formula	space group	theory	result	measured
Ca3MgSnTe5	P6_3mc, hexagonal	r2SCAN+rVV10	calculated least direct gap 1.64 eV	-
Ca2Mg3H2Si2O8	P21/c	DFT-HSE06	calculated least direct gap 6.04 eV	-
La2AlIrO6	P2_1/c, monoclinic	DFT-PBEsol	calculated least direct gap 1.96 eV	-
AgNbO3	R-3, rhombohedral	DFT-HSE06	calculated least direct gap 3.99 eV; calculated band gap with spin-orbit coupling 3.82 eV	AgNbO3 (Pbcm): band gap 2.8 eV (polycrystal, UV-vis absorption); AgNbO3 (perovskite): band gap 2.8 eV
ordered In0.75Al0.25As	Amm2, orthorhombic	DFT-HSE06	calculated least direct gap 0.84 eV; calculated band gap with spin-orbit coupling 0.74 eV; density 5.16 g/cm³; energy above competing phases 17 meV/atom	-
VO	Pmmn, orthorhombic	DFT-HSE06	calculated least direct gap 3.60 eV; density 5.64 g/cm³; energy above competing phases -39 meV/atom	VO (Fm-3m): density 5.758 g/cm³
MgTa2N4	P4122	HSEsol	calculated least direct gap 1.94 eV; calculated band gap with spin-orbit coupling 1.95 eV; density 9.01 g/cm³; energy above competing phases 103 meV/atom	-
Nb2O2F3	C2/c, monoclinic	DFT-HSE06	calculated least direct gap 1.42 eV; calculated band gap with spin-orbit coupling 1.02 eV	-
Pt4Br7F9	Pm, monoclinic	DFT-HSE06	calculated least direct gap 1.96 eV; calculated band gap with spin-orbit coupling 1.68 eV	-
CuZnGeO4	C222_1, orthorhombic	DFT-HSE06	calculated least direct gap 3.22 eV; density 6.09 g/cm³; energy above competing phases 20 meV/atom	-
NaSrSbSe3	P1	DFT-HSE06	calculated least direct gap 2.26 eV	-
Hf4Se7S	P3m1	DFT-HSE06	calculated least direct gap 1.35 eV; calculated band gap with spin-orbit coupling 1.00 eV	-